PET-MAD-S 1.6 (machine-learned potential) gives Pb3SSe2 in Immm a B0 of 50 GPa.
PBE predicts that Pb2CdSn3Te6 in P4/mmm has a B0 of 40 GPa.
PBEsol predicts that NaH (sodium hydride) in Fm-3m has a B0 of 24 GPa. Measurements on it find a bulk modulus of 19 GPa (NaCl).
PBE gives body-centered cubic tantalum a B0 of 203 GPa. As measured, it has a bulk modulus of 196 GPa (298 K).
RPBE predicts that Cd2STe in R3m has a B0 of 36 GPa.
SevenNet-l3i5 (machine-learned potential) predicts that CaTi2GeO6 in Fm-3m has a B0 of 191 GPa.
MACE-MPA-0+D3(BJ) (machine-learned potential) gives CuPt-ordered Ga2PAs a B0 of 81 GPa.
EAM (force field) predicts that WNi in R-3m (remark: doubtful: the cell is unstable against strain in DFT) has a B0 of 136 GPa.
PET-OMAD-S (machine-learned potential) gives In3Pb in Cmmm (remark: doubtful) a B0 of 42 GPa.
MACE-MPA-0 (machine-learned potential) gives SnGeSi2O8 in Pmmm a B0 of 229 GPa.
GFN1-xTB (tight binding) gives SnGe6Pb in Pm a B0 of 61 GPa.
MACE-MPA-0 (machine-learned potential) gives Pb2SnTiO6 in P4/mmm a B0 of 161 GPa.
MACE-MPA-0+D3(BJ) (machine-learned potential) predicts that Zr3Si3N8 in P-6 has a B0 of 114 GPa.
rev-vdW-DF2 predicts that Sn2TeS in P4/mmm (same cell size and shape as Pb2TeS) has a B0 of 32 GPa.
BLYP predicts that hcp copper in P6_3/mmc has a B0 of 123 GPa. In experiments on Cu (Fm-3m), the bulk modulus is 137.8 GPa.
Stillinger-Weber (force field) gives Cd2Zn2S3Se in R3m a B0 of 75 GPa.
PBE+U predicts that NiO (nickel oxide) in R-3m has a B0 of 199 GPa. As measured, NiO (R-3m) has a bulk modulus of 170.99 GPa (trigonal, single crystal, 296 K, isothermal, Hill average, ultrasonic pulse).
PBEsol gives HfZr2N3 in P-3m1 a B0 of 276 GPa.
MACE-MPA-0 (machine-learned potential) predicts that ZrGeO4 (zirconium germanate) in P2/c has a B0 of 158 GPa. In experiments on ZrGeO4 (I41/a), the bulk modulus is 238 GPa (high-pressure angle-dispersive powder X-ray diffraction).
LDA predicts that Al2NP in R3m has a B0 of 116 GPa.
PBEsol predicts that Lu2GaAlO6 in R3 has a B0 of 193 GPa.
AM05 predicts that ScH2F in P4/mmm has a B0 of 56 GPa.
SevenNet-0 (machine-learned potential) gives InLiO in P4/mmm a B0 of 61 GPa.
MACE-MPA-0+D3(BJ) (machine-learned potential) gives GeC3O8 in C2 a B0 of 83 GPa.
MACE-MPA-0 (machine-learned potential) predicts that Mn2PtNi9 in P4/mmm has a B0 of 194 GPa.
PBEsol predicts that B2Al2N3P in Pm has a B0 of 203 GPa.
MACE-MPA-0 (machine-learned potential) predicts that RhCu in P-6m2 has a B0 of 187 GPa.
LDA gives rhombohedral tungsten disulfide a B0 of 70 GPa. Experimentally, WS2 (P63/mmc) has a bulk modulus of 61 GPa.
MACE-MPA-0 (machine-learned potential) gives Nb3InN4 in Pm-3m a B0 of 292 GPa.
SevenNet-l3i5 (machine-learned potential) gives ZnSiO3 in Cm a B0 of 68 GPa. Experiment gives ZnSiO3 (ilmenite) a bulk modulus of 216 GPa (K' assumed 4, static compression XRD).
MACE-MPA-0+D3(BJ) (machine-learned potential) predicts that In3SbP2 in Cc has a B0 of 61 GPa.
MACE-MPA-0 (machine-learned potential) predicts that CaPbO2 in Pmma has a B0 of 47 GPa.